NaS2 (I-42d): calculated and measured properties

### Formation energy
| source | value | notes |
|---|---|---|
| SevenNet-0 (machine-learned potential) | -0.575 eV/atom | calculated |
| r2SCAN+rVV10 | -0.716 eV/atom | calculated |
| RPBE+D3 | -0.761 eV/atom | calculated |
| DFT-PBE | -0.597 eV/atom | calculated |
| DFT-r2SCAN | -0.709 eV/atom | calculated |
| PBE+D3(BJ) | -0.742 eV/atom | calculated |
| expt. | -49.2 kcal/mol, or -0.711 eV/atom | formation enthalpy, 298 K |
| expt. | -206 kJ/mol, or -0.7117 eV/atom | formation enthalpy, 298 K |
| expt. | -210 kJ/mol, or -0.71 eV/atom | formation enthalpy, powder, 298.15 K, experimental value quoted from the National Bureau of Standards tables |

### Lattice constant a
| source | value | notes |
|---|---|---|
| DFT-PBE | 9.687 Å | calculated |
| PBE+D3(BJ) | 9.443 Å | calculated |
| expt. | 9.596 Å | tetragonal |
| expt. | 9.597 Å | diffraction |

### Density
| source | value | notes |
|---|---|---|
| DFT-r2SCAN | 2.13 g/cm³ | calculated |
| DFT-PBE | 2.066 g/cm³ | calculated |
| PBE+D3(BJ) | 2.251 g/cm³ | calculated |
| r2SCAN+rVV10 | 2.2 g/cm³ | calculated |
| expt. | 2.08 g/cm³ | - |

### Highest zone-center phonon (calculated without LO-TO splitting)
| source | value | notes |
|---|---|---|
| DFT-r2SCAN | 472 cm⁻¹ | calculated |
| expt. | 482 cm⁻¹ | powder, Raman |

### Lattice constant c
| source | value | notes |
|---|---|---|
| DFT-PBE | 11.94 Å | calculated |
| PBE+D3(BJ) | 11.53 Å | calculated |
| expt. | 11.789 Å | diffraction |
| expt. | 11.788 Å | tetragonal |

### Volume
| source | value | notes |
|---|---|---|
| PBE+D3(BJ) | 21.42 Å³/atom | calculated |
| r2SCAN+rVV10 | 21.93 Å³/atom | calculated |
| MACE-MPA-0 (machine-learned potential) | 23.85 Å³/atom | calculated |
| RPBE+D3 | 23.01 Å³/atom | calculated |
| DFT-r2SCAN | 22.6 Å³/atom | calculated |
| DFT-PBE | 23.34 Å³/atom | calculated |
| expt. | 22.62 Å³/atom | diffraction |